Calculated properties

crystal, symmetry, system, experiment, theory, remark, result
strontium lead selenide (SrPbSe2), R-3m, -, -, DFT-LDA, -, harmonic mean of the directional hole effective masses 0.331 m_0
BaCuPS4, I-4, -, -, vdW-DF3-opt2, -, calculated largest eigenvalue gap in the neighborhood of the Fermi level 1.856 eV; calculated E_LUMO − E_HOMO 1.856 eV
yttrium scandium nitride (YScN2), R3m, "Si atom occupying a N lattice site (Si(N)) (site 8 of 8), substitution level 1/24", -, r2SCAN meta-GGA, -, lattice parameter a 3.354 angstrom; lattice constant c 65.77 angstrom; mean dopant-site bond length (CN = 6) 2.597 angstrom; change in average atomic volume 2.675 %
FeAl3Si2, Pbcn, "Sb substituting for Si, 1 in 8", -, HLE17, -, average DOS within approximately ±0.4 eV of the Fermi level 0.234 states/eV per atom
YInO3, Pnma, "Ag substituting for In, 1 in 8", -, HSE06 hybrid DFT, -, lattice parameter a 5.722 angstrom; b lattice parameter 8.339 angstrom; lattice constant c 5.437 angstrom; mean dopant-site bond length (CN = 6) 2.199 angstrom; change in average atomic volume 0.673 %
Y-Ag-Sn compound YAgSn, -, "thin (10-10)-oriented layer, thickness: approx. 8 Å", -, HSE06 hybrid DFT, -, calculated band gap 0.00 eV
Co3Ni, Pmmn, "(100) surface, 7.9 Å film", -, HSE06 hybrid DFT, "doubtful: the cells may be in different spin or electronic states, so their differences needn't come from the stated change", net magnetic moment μ 1.65 μB per atom
stannite copper cadmium tin sulfide, I-42m, "Cr atom occupying a Cd lattice site (Cr(Cd)), substitution level 1/4", undoped Cu2CdSnS4 (I-42m): band gap = 1.45 eV, revM06, -, calculated largest eigenvalue gap in the neighborhood of the Fermi level 2.806 eV; calculated E_LUMO − E_HOMO 2.806 eV; cell spin magnetic moment 4 Bohr magnetons; largest on-site spin moment 3.724 Bohr magnetons
SnGeBi4Te8, P2/m, -, -, rVV10, -, average volume per atom 34.8 Å³/atom
strontium calcium oxide (Sr3CaO4), Pm-3m, "As atom occupying an O lattice site (As(O)) (next to 2 Ca and 4 Sr), substitution level 1/16", -, r2SCAN50, doubtful, calculated largest eigenvalue gap in the neighborhood of the Fermi level 3.834 eV
lutetium scandate, P63/mmc, -, -, HSE06 hybrid DFT, -, calculated Eg (direct) 4.827 eV
tiemannite (mercury selenide), -, "Ta atom occupying a Hg lattice site (Ta(Hg)), substitution level 1/16", -, SOGGA, "doubtful: the moment doesn't fit the electron count, so bands are partly filled on this k-mesh", calculated E_LUMO − E_HOMO 0.000 eV
MgCdHg2Te4, R3m, "(11-20) surface, 4.6 Å film", -, r2SCAN meta-GGA, -, calculated Eg (direct) 2.067 eV
Rh-Pt compound Rh2Pt, I4/mmm, -, -, HSE06 hybrid DFT, -, average DOS within approximately ±0.2 eV of the Fermi level 1.054 states/eV per atom; mean Fermi speed 5.651 10⁵ m/s
Cd2CuO8P2, P-1, -, -, HSE06 hybrid DFT, -, net magnetic moment μ 0.08 μB per atom
Br6Ge2Pb, C2/m, "2D sheet, 2-layer", -, r2SCAN+rVV10, -, EA 4.16 eV
Ag-Zn-In compound Ag4ZnIn2, C2/m, "(100) slab, film thickness 11.9 Å", -, WC, doubtful, average DOS within approximately ±0.2 eV of the Fermi level 0.422 states/eV per atom
chromium manganese sulfide (CrMn3S6), R-3, "Pb atom occupying a Mn lattice site (Pb(Mn)) (site 2 of 2), substitution level 1/9", -, r2SCAN meta-GGA, -, substitution energy E_sub 2.27 eV
scandium indium aluminum nitride (ScInAl2N4), Pmm2, "neutral vacant Al site (Va(Al)) (site 1 of 2), 32-atom supercell, referenced to the pure elements", -, HSE06 hybrid DFT, doubtful: it includes the strain energy of another functional's geometry, ΔEf 9.06 eV
AsGa3InP3, Amm2, "neutral vacant As site (Va(As)), 32-atom supercell, referenced to the pure elements", -, MACE-MPA-0 (machine-learned potential), -, ΔEf 2.90 eV
BaCa4TeSe4, C2/m, -, -, PET-OMAD-S (machine-learned potential), -, transverse wave speed cT in a polycrystalline solid 2.517 km s⁻¹; θD from the mean sound velocity 272.5 K
Mn-Fe-Ga compound MnFeGa, I4mm, -, -, BEEF-vdW, doubtful, average DOS within approximately ±0.4 eV of the Fermi level 0.866 states/eV per atom; spin polarization near the Fermi level 15.05 %; largest on-site spin moment 1.083 Bohr magnetons
Mg-In-Sn compound Mg5In2Sn2, -, "thin (001)-oriented layer, thickness: approx. 12 Å, indexing: ordered cell", -, HSE06 hybrid DFT, -, calculated band gap 0.00 eV
TaMoN, P4/nmm, "Sc substituting for Ta, 1 in 8", -, r2SCAN meta-GGA, -, lattice parameter a 3.087 angstrom; lattice constant c 7.794 angstrom; mean dopant-site bond length (CN = 5) 2.232 angstrom; change in average atomic volume 0.389 %